Computed values

r2SCAN meta-GGA predicts that ThFe<sub>2</sub>Co<sub>3</sub> (space group No. 65) has an average volume per atom of 14.8 Å3/atom.

r2SCAN+U gives KCr2F6 (space group P21/c) a density of 3.38 g/cm^3 and an energy relative to competing phases of 1 meV atom⁻¹.

r2SCAN meta-GGA gives YCo<sub>2</sub> (space group No. 141) a formation energy from the elements of -0.05 eV per atom.

r2SCAN meta-GGA predicts that Mn<sub>3</sub>Sb (space group No. 63) has a modulus of rigidity (G) of 34.4 GPa and an elastic modulus (E) of 88 GPa.

a learned potential, which relaxed it where DFT didn't predicts that MnPtBe (space group No. 107) has a MLIP-relaxed volume of 12.60 Å3/atom, a MLFF formation energy at the MLFF-optimized geometry of -0.424 eV per atom and a distance to the convex hull for the structure optimised solely with a machine-learnt potential of 112 meV atom⁻¹.

r2SCAN meta-GGA gives RbScBr3 (space group P63/mmc) a density of 3.87 g/cm^3, a cohesion energy of 3.63 eV per atom and a N(E<sub>F</sub>) of 0.36 per eV per atom.

r2SCAN meta-GGA gives Nb<sub>3</sub>Co<sub>3</sub>Be<sub>2</sub>P (space group No. 174) a modulus of rigidity (G) of 119 GPa and an elastic modulus (E) of 299 GPa.

DD-r2SCANH gives BeCO<sub>3</sub> (space group No. 135) a DD-r²SCANH E<sub>g</sub>(min. direct) − E<sub>g</sub>(fundamental) of 0.01 eV.

DFT (PBE) predicts that LiBaBiS<sub>3</sub> (space group No. 63) has a net spin moment of 0.00 μB/atom.

r2SCAN meta-GGA gives KFe<sub>3</sub>SiO<sub>7</sub> (space group No. 149) a density of 3.92 g/cm^3, an energy relative to competing phases of 68 meV atom⁻¹ and a cohesion energy of 5.30 eV per atom.

r2SCAN meta-GGA predicts that Na<sub>2</sub>Ni<sub>2</sub>O<sub>4</sub>I (space group No. 10) (remark: the magnetic order is undecided) has a largest atom-resolved magnetic moment of 0.82 μB, a magnetic polarization J of 0.09 T and a magnetic energy difference ΔE = E<sub>other</sub> − E<sub>FM</sub> (lowest-energy other order) of 1 meV per magnetic atom.

As measured, Na2S (Fm-3m) has a volume of 23.39 Å³/atom (diffraction). r2SCAN meta-GGA gives Na<sub>2</sub>S (space group No. 11) an average volume per atom of 21.1 Å3/atom.